| crystal | symmetry | case | method | remark | result | experimental value |
|---|---|---|---|---|---|---|
| Cu2ZnSiSTe3 | Cm, #8 | - | PBEsol | - | calculated bandgap 0.2 eV | - |
| AlInGa2As3Sb | Amm2 | - | PET-MAD-S 1.6 (machine-learned potential) | - | mean atomic volume 26 Å³/atom | - |
| CoPt8 | I4/mmm, #139 | -0.75% (001) biaxial strain | r2SCAN | - | mean atomic volume 15 Å³/atom | - |
| half-Heusler LiAlSn | F-43m, #216 | - | PBEsol | - | mean atomic volume 22 Å³/atom | - |
| ScSi2NbO8 | I-4m2, #119 | - | r2SCAN | - | formation energy -3.2 eV atom⁻¹ | - |
| LiNbIrTl | F-43m, #216 | - | BLYP | - | bulk modulus K 132 GPa | - |
| SrPd2As2 | I4/mmm, #139 | - | PET-OMAD-S (machine-learned potential) | - | elastic stiffness constant C44 37.59 GPa; ν (Hill average) 0.330; polycrystalline longitudinal sound velocity 4.090 km/s; aggregate shear-wave velocity V_S 2.060 km/s; elastic-constant Debye temperature T_D 255.6 K | Debye temperature 298 K (ThCr2Si2-type, collapsed tetragonal, single crystal, calorimetric, low-temperature heat capacity) |
| TaVAsP | Imm2 | - | RPA@r²SCAN | - | formation energy -0.8 eV atom⁻¹ | - |
| Cd3SSeTe | P3m1, #156 | - | PBEsol | - | elastic-constant Debye temperature T_D 234.0 K | - |
| Cd2Be2SeTe3 | P3m1, #156 | - | PET-OMat-S (machine-learned potential) | - | formation energy -0.3 eV atom⁻¹ | - |
| VRuRhPt | Pmmm, #47 | - | r²SCAN-L | - | formation energy -0.4 eV atom⁻¹ | - |
| TiCr5 | C2/m, #12 | - | LDA | - | N(E) within ~0.2 eV of E_F 0.679 states/eV per atom | - |
| Sr2MgCdAl8 | Immm, #71 | - | PBEsol | - | mean atomic volume 22 Å³/atom | - |
| CuAgZnGeS4 | I-4, #82 | - | PET-OMAD-S (machine-learned potential) | - | bulk modulus K 75 GPa | - |
| Cd5S3Te2 | I-4m2 | -2.25% uniaxial strain along [001] | HSE06 | - | mean atomic volume 29 Å³/atom | - |
| LuAgSSe | R-3m, #166 | - | PBEsol | - | bulk modulus K 74 GPa | - |
| ZrAl3-type Pd3In | I4/mmm, #139 | -1% (100) biaxial strain | r2SCAN | - | c 15.15 Å; mass per unit volume 11.37 g/cm³; mean NN distance 2.768 Å; d_min(In–first shell) 2.764 Å; first-shell In bond distance (max.) 2.893 Å; relative change in the (100) interplanar spacing 1.215 % | - |
| InGa3P2As2 | R3m, #160 | - | HSE06 | - | calculated bandgap 1.0 eV | - |
| Ag2HgGeTe4 | I-42m, #121 | +0.5% (100) biaxial strain | PBEsol | without LO-TO splitting | top zone-centre optical mode 214 cm-1 | - |
| LaBiO4 | C2/c, #15 | - | HSE06 | - | lowest zone-centre optic mode frequency (negative when imaginary) 84.71 cm-1 | - |
| Li5AuO4 | C2/m, #12 | - | r2SCAN | - | cell length a 4.690 Å; unit-cell parameter b 9.443 Å; c 4.686 Å; mass per unit volume 4.846 g/cm³; mean NN distance 1.951 Å; conventional-cell β 102.5 degrees | - |
| Ba2ZnSeO6 | Fm-3m, #225 | -1.2% (001) biaxial strain | HSE06 | - | calculated bandgap 1.4 eV | - |
| AlGaPN | I-4m2 | - | r2SCAN | - | formation energy 0.0 eV atom⁻¹ | - |
| delafossite CuGaO2 | R-3m | - | LDA | - | mean atomic volume 11 Å³/atom | volume 11.32 Å³/atom (diffraction) |
| Co3PdMn4 | Im-3m | - | PBEsol | - | elastic stiffness constant C44 121.1 GPa; largest local magnetic moment (spin contribution) 3.110 μ_B; ν (Hill average) 0.290; polycrystalline longitudinal sound velocity 6.110 km/s; aggregate shear-wave velocity V_S 3.323 km/s; elastic-constant Debye temperature T_D 482.0 K | - |
| Y2SiGeO7 | P21/m, #11 | - | r2SCAN | - | formation energy -3.2 eV atom⁻¹ | - |
| ZrSi | F-43m, #216 | - | RPA@r²SCAN | - | formation energy 0.5 eV atom⁻¹ | ZrSi (orthorhombic): formation enthalpy -35.4 kcal/mol |
| WCuAl | Imma, #74 | - | MACE-MPA-0 (machine-learned potential) | without LO-TO splitting | top zone-centre optical mode 503 cm-1 | - |
| ordered NbAs0.25P0.75 | Pmm2, #25 | -3% (001) biaxial strain | PET-MAD-S 1.6 (machine-learned potential) | - | lowest zone-centre optic mode frequency (negative when imaginary) 81.07 cm-1 | - |
| Rb2K2OBr2 | I4/mmm, #139 | - | BLYP+D3 | without LO-TO splitting | top zone-centre optical mode 237 cm-1 | - |
| Fe6Co2NiPd3 | C2/m, #12 | - | PBEsol | - | calculated bandgap 0.0 eV | - |
| Sn4S5 | I4/m | - | HSEsol | - | mean atomic volume 24 Å³/atom | - |